Simulation summary

We ran r²SCAN on ordered In0.25Al0.75N (No. 156) (at 16 GPa) (remark: without LO-TO splitting) and found that its maximum zone-center phonon frequency (no LO-TO splitting) is 907 cm^-1.
When Au8Cr (No. 139) is calculated with r²SCAN, the total magnetic moment per atom is 0.49 μB/atom.
We ran HSE12s on Bi2SrZn2 (No. 12) and found that its density of states within about 0.4 eV of the Fermi energy is 0.054 states/eV per atom.
When ClLiSeZn (No. 160) is calculated with rSCAN, the theoretical E_g^dir is 2.646 eV.
When HfPtSe6Zr (No. 8) is calculated with TASK, the hole effective mass (harmonic mean over directions) is 0.497 m_0.
We ran HSE06 on CdSe (No. 87) and found that its mean atomic volume is 34.5 Å³/atom. As measured, CdSe (P63mc) has a volume of 28.05 Å³/atom (diffraction).
When SrZnO2 (P3121) is calculated with PBEsol, the direction-averaged optical dielectric constant is 4.007, the directionally averaged long-wavelength refractive index is 2.002 and the extraordinary minus ordinary refractive index is 0.007.
We ran PET-OMAD-S (machine-learned potential) on Cd3Ag3Al2 (P-62m) (remark: without LO-TO splitting) and found that its maximum zone-center phonon frequency (no LO-TO splitting) is 264 cm^-1.
When Hg3N4W (No. 121) is calculated with r²SCAN, the formation enthalpy is 0.48 eV atom⁻¹.
When Pb5S5TeZn (No. 8) is calculated with PBEsol, the effective mass of electrons is 0.43 m_0.
We ran PBEsol on HfOS (P4/nmm) and found that its softest optical mode frequency at q = 0 (negative if unstable) is 125.5 cm^-1, its orientation-averaged phonon thermal conductivity at 300 K is 16.75 W m-1 K-1, its lattice contribution to the thermal conductivity normal to the c axis at 300 K is 19.38 W m-1 K-1, its κ_L along the c axis at 300 K is 11.48 W m-1 K-1 and its average lattice thermal conductivity of the isotopically pure crystal at 300 K is 16.92 W m-1 K-1.
When NbWTiC3 (P3m1) (on the lattice of NbWSiC3) is calculated with r²SCAN, the density of states within about 0.2 eV of the Fermi energy is 0.392 states/eV per atom.
When Pt2Ta (No. 71) (at 12 GPa) is calculated with PBEsol, the density of states within about 0.2 eV of the Fermi energy is 0.475 states/eV per atom and the average v_F is 6.593 10⁵ m/s.
We ran optB88-vdW on Ni4TeS3 (Pm) (+1.5% uniaxial strain along [100], other dimensions held) and found that its density of states within about 0.2 eV of the Fermi energy is 0.750 states/eV per atom.
We ran LDA on Ba2O6PbSn (No. 146) (remark: doubtful: it includes the strain energy of another functional's geometry) and found that its formation enthalpy is -2.21 eV atom⁻¹.
When FH2K2Rb (No. 139) (+1.5% biaxial strain in the (001) plane, other dimensions held) is calculated with M08-SO, the theoretical energy gap is 6.62 eV.